First-principles data

Calculations on Y₃Th (Pm-3m, no. 221) with DFT (r2SCAN) yield a ΔH_f of 0.1 eV/atom.

With DFT (r2SCAN), we obtain for Ga₃AsS₃ (Pc, no. 7) a ΔH_f of -0.7 eV/atom.

With DFT (r2SCAN), we obtain for W₃P (I-42m, no. 121) a ΔH_f of -0.1 eV/atom.

Calculations on SrSn2GeSe4 (Pm) with r²SCAN+rVV10 yield a ΔH_f of -0.8 eV/atom.

Calculations on MoSe₂ (P31m, no. 157) with r²SCAN+rVV10 yield a ΔH_f of -0.6 eV/atom. When MoSe2 (P63/mmc) is measured, the formation enthalpy is -234.2 kJ/mol, or -0.8091 eV/atom (powder, 298.15 K, fluorine-combustion calorimetry).

Calculations on Cd(IO₃)₂ (P2₁/c, no. 14) with r²SCAN+D4 yield a ΔH_f of -0.6 eV/atom.

Calculations on Zn2SnSe4 (I-4) with r²SCAN+rVV10 yield a ΔH_f of -0.6 eV/atom.

Calculations on NaAlSe₂ (I4/mcm, no. 140) with hybrid DFT (HSE06) yield a ΔH_f of -1.2 eV/atom.

With r²SCAN+D4, we obtain for Li₃ICl₆ (P-1, no. 2) a ΔH_f of -1.4 eV/atom.

Calculations on Cs₈Hf₄AsF₂₁ (P3m1, no. 156) with DFT (r2SCAN) yield a ΔH_f of -3.5 eV/atom.

Calculations on Rb2SrGeO4 (P21/m) with DFT (r2SCAN) yield a ΔH_f of -2.2 eV/atom.

With r²SCAN+rVV10, we obtain for BaNiSb₃ (Pm-3m, no. 221) a ΔH_f of -0.3 eV/atom.

Calculations on Li3AgSe2 (Ibam) with hybrid DFT (HSE06) yield a ΔH_f of -1.1 eV/atom.

With DFT (r2SCAN), we obtain for BaInSn (P3m1, no. 156) a ΔH_f of -0.7 eV/atom.

Calculations on Zr2Os5IrB (I4mm) with DFT (r2SCAN) yield a ΔH_f of -0.4 eV/atom.

Calculations on Na₂WO₄ (C2/c, no. 15) with r²SCAN+rVV10 yield a ΔH_f of -2.3 eV/atom. As measured, Na2WO4 (Fd-3m) has a formation enthalpy of -1544.7 kJ/mol (single crystal, 298.15 K, solution calorimetry).